Simulation summary

Pd2CuIn (P4/mmm), -1% isotropic strain within the (110) plane
functional: r2SCAN
volume: 15.1 Å³/atom

MgAu2SnS4 (P-42m)
functional: SevenNet-l3i5 (machine-learned potential)
lowest optical phonon at the zone centre (negative if imaginary): -45.33 cm⁻¹

C7H9N (C2/c), pressurized to 6 GPa
functional: HSE06+BSE
binding energy of the lowest direct exciton: 1.843 eV
energy of the lowest bright exciton: 2.860 eV
refractive index at 589 nm with excitons: 2.014

TiMoAs2 (Pmc21), +2% [001] uniaxial strain
functional: r2SCAN
density of states within about 0.2 eV of the Fermi level: 0.425 states/eV per atom
energy relative to the unstrained cell: 3.029 meV/atom
uniaxial stress, positive in tension: 2.877 GPa

α-cesium lead iodide
functional: PBEsol
hole mass (harmonic mean over directions): 0.115 m_e

La2PbI2 (R-3m), -1% isotropic strain within the (001) plane
functional: GW (G0W0@r²SCAN)
theoretical band gap: 0.50 eV

TiMn (P4/nmm)
functional: BEEF-vdW
remark: doubtful: it relaxed to a cell whose proportions differ from the given one's by over 8%
elastic Debye temperature: 400.9 K

LuPd3B (Pm-3m)
functional: PBEsol
remark: doubtful
density: 11.09 g/cm³
mean distance to the nearest neighbour: 2.289 Å
lattice constant a: 4.229 Å
mean distance from the Lu site to its 12 nearest neighbours: 2.990 Å
experimental value: a = 4.09 Å (diffraction)

FeRu7 (Fm-3m), cell parameters taken from TiRu7
functional: rSCAN
net magnetic moment: 0.26 μB/atom

CaRuPb2O6 (R3), R3 order with 71% unlike pairs
functional: r2SCAN
density: 7.710 g/cm³
mean distance to the nearest neighbour: 2.081 Å

MnPd4Pt (C2/m), +3% isotropic strain within the (001) plane
functional: HSE06
theoretical band gap: 0.00 eV

Na2K2ZnBi2 (R-3m)
functional: PBEsol
formation energy: -0.27 eV/atom

r-boron monosulfide (R-3m)
functional: r²SCAN+rVV10
volume: 13.7 Å³/atom

YAP (yttrium orthoaluminate), +0.5% isotropic strain within the (001) plane
functional: PBEsol
hole mass (harmonic mean over directions): 1.104 m_e
energy relative to the unstrained cell: 0.464 meV/atom
mean in-plane stress, positive in tension: 1.774 GPa

Y3RhPd2Ga3 (P-62m)
functional: PET-OMAD-S (machine-learned potential)
bulk modulus: 99 GPa

Cs2InBiI6 (Fm-3m), +3% isotropic strain within the (111) plane
functional: evGW0@PBEsol
theoretical band gap: 1.15 eV